Computed values

DFT (LDA) predicts that YSc2InN4 (Cm, monoclinic) (remark: doubtful: it includes the strain energy of another functional's geometry) has a formation energy of -1.6 eV per atom.
DFT-r2SCAN gives ScLi4Sn (F-43m, cubic) a formation energy of -0.1 eV per atom.
DFT-HSE06 gives Pd2Cu3In3 (P-62m, hexagonal) (remark: doubtful: it includes the strain energy of another functional's geometry) a formation energy of -0.3 eV per atom.
MACE-MPA-0 (machine-learned potential) gives CaIrGa6 (P4/mmm, tetragonal) a formation energy of -0.4 eV per atom.
optB88-vdW predicts that InGaAsSb (P4/mmm) has a formation energy of 0.0 eV per atom.
BEEF-vdW predicts that Ni12InSi3 (P4/mmm, tetragonal) has a formation energy of -0.3 eV per atom.
DFT-PBEsol predicts that Ag6Si (P4/mmm, tetragonal) has a formation energy of 0.1 eV per atom.
PET-OMat-S (machine-learned potential) gives ordered MgS0.25Se0.75 (Amm2, orthorhombic) a formation energy of -1.3 eV per atom.
PET-OMat-S (machine-learned potential) predicts that Ta3Rh (Cmcm, orthorhombic) has a formation energy of -0.2 eV per atom.
BEEF-vdW gives NaLuTe2 (P63/mmc, hexagonal) a formation energy of -1.2 eV per atom.
DFT (LDA) predicts that Pb2Ca2Sb2Se (I4/mmm, tetragonal) (remark: doubtful: it includes the strain energy of another functional's geometry) has a formation energy of -0.5 eV per atom.
DFT (LDA) predicts that BaBi2Se6 (P-31m, trigonal) (remark: doubtful: it includes the strain energy of another functional's geometry) has a formation energy of -0.4 eV per atom.
r²SCAN-L gives Zr4Pd5In (P4/mmm, tetragonal) (remark: doubtful: it includes the strain energy of another functional's geometry) a formation energy of -0.5 eV per atom.
DFT-HSE06 gives Rb3SeO4F (I4/mcm, tetragonal) a formation energy of -1.7 eV per atom.
DFT (LDA) predicts that NbRe2S4Se2 (P3m1, trigonal) (remark: doubtful: it includes the strain energy of another functional's geometry) has a formation energy of -0.6 eV per atom.
r²SCAN+rVV10 predicts that TiTaO4 (P2/c, monoclinic) (remark: doubtful: it includes the strain energy of another functional's geometry) has a formation energy of -3.2 eV per atom.
MACE-MPA-0 (machine-learned potential) predicts that Ir3Ni5 (Cmmm, orthorhombic) has a formation energy of 0.0 eV per atom.
DFT-PBEsol predicts that InNbO4 (C2/c) has a formation energy of -2.3 eV per atom.
mBEEF gives Sn2AlTaO6 (R-3, rhombohedral) (remark: doubtful: it includes the strain energy of another functional's geometry) a formation energy of -2.4 eV per atom.
DFT-HSE06 gives GaB4P4Sb (Imm2, orthorhombic) (remark: doubtful: it includes the strain energy of another functional's geometry) a formation energy of -0.1 eV per atom.
MACE-MPA-0+D3(BJ) (machine-learned potential) gives In2O2ClBr (Pmm2, orthorhombic) a formation energy of -1.6 eV per atom.
r²SCAN+D3(BJ) predicts that NbMoS4 (R3m, rhombohedral) has a formation energy of -1.1 eV per atom.
DFT-PBEsol predicts that Sr2RhFeSi2 (P-4m2) has a formation energy of -0.6 eV per atom.
r²SCAN+SOC gives Ir3Rh3Pt2Al8 (Fmm2) (Fmm2 order with 43% unlike pairs) (remark: doubtful: it includes the strain energy of another functional's geometry) a formation energy of -1.0 eV per atom.
DFT-r2SCAN predicts that NaAu3ZrTe4 (Imm2, orthorhombic) has a formation energy of -0.5 eV per atom.
SevenNet-l3i5 (machine-learned potential) predicts that Ga5B2N5P2 (R3m) (remark: doubtful: it includes the strain energy of another functional's geometry) has a formation energy of 0.1 eV per atom.
DFT-r2SCAN predicts that Mn2Hg5Ga (Pbam, orthorhombic) (remark: not the ground state) has a formation energy of 0.1 eV per atom.
DFT-r2SCAN gives Na2ScTiS4 (P2/m) a formation energy of -1.8 eV per atom.
PET-MAD-S 1.6 (machine-learned potential) gives ZrTaGeSn (P3m1) a formation energy of -0.3 eV per atom.
RPA@r²SCAN gives Hf2TaS5Te (Cm, monoclinic) a formation energy of -1.4 eV per atom.
DFT-PBEsol gives CoNiAgCu (Pmm2, orthorhombic) a formation energy of 0.3 eV per atom.
DFT-r2SCAN predicts that SrPbO3 (Pm-3m) has a formation energy of -1.8 eV per atom. Measurements on SrPbO3 (Pnma) find a formation enthalpy of -949.4 kJ/mol (powder, 298.15 K, isoperibol solution calorimetry in 6M HCl).